DFT results

r²SCAN+rVV10 run on CdGeSeBr2 (space group Cmc21) finished: net moment = 0.00 μB per atom
r2SCAN run on InAlSe3 (space group Cc) finished: volume = 27.4 Å³ per atom
HSE06 run on sodium orthotantalate (space group P2/c) finished: calculated least direct gap = 6.36 eV
r2SCAN run on YbOsB2 (space group Pnma) finished: density = 13.32 g/cm³, energy above competing phases = -30 meV/atom, cohesive energy = 6.19 eV/atom, states at Fermi level = 0.20 per eV per atom
HSE06 run on Bi2MoO5I2 (space group Amm2) finished: calculated least direct gap = 1.97 eV
r2SCAN run on MgVO3 (space group P-1) finished: volume = 10.0 Å³ per atom [expt.: MgVO3 (Cmmm): volume 13.88 Å³/atom (diffraction)]
r²SCAN+U run on ε-ferric oxyhydroxide finished: volume = 8.3 Å³ per atom [expt.: volume 8.19 Å³/atom (diffraction)]
PBE run on CaTa2O6 (space group C2/m) finished: volume = 14.2 Å³ per atom [expt.: CaTa2O6 (Pnma): volume 12.41 Å³/atom (diffraction)]
r²SCAN+rVV10 run on Cs2PbHgCl6 (space group Fm-3m) finished: bulk modulus = 32 GPa
r²SCAN+rVV10 run on K2Na2PdH4 (space group I4mm) finished: net moment = 0.00 μB per atom
r2SCAN run on ZrMoBe4 (space group F-43m) finished: shear modulus = 99 GPa, Young's modulus = 244 GPa
PBE run on ScHSe (space group P63/mmc) finished: volume = 14.1 Å³ per atom
r2SCAN run on Sr2InRuO6 (space group P42/n) finished: density = 6.21 g/cm³, energy above competing phases = -14 meV/atom, cohesive energy = 5.15 eV/atom
r²SCAN+rVV10 run on caesium antimonide (space group P63/m) finished: calculated band gap = 0.00 eV [expt.: Cs3Sb (cubic): band gap 1.6 eV]
r2SCAN run on GdAlB4 (space group Cmmm) finished: bulk modulus = 179 GPa
r²SCAN+U run on magnesium fluoride (space group Fd-3m) finished: energy of formation = -3.61 eV per atom [expt.: MgF2 (P42/mnm): formation enthalpy -1124 kJ/mol (quoted CODATA key value)]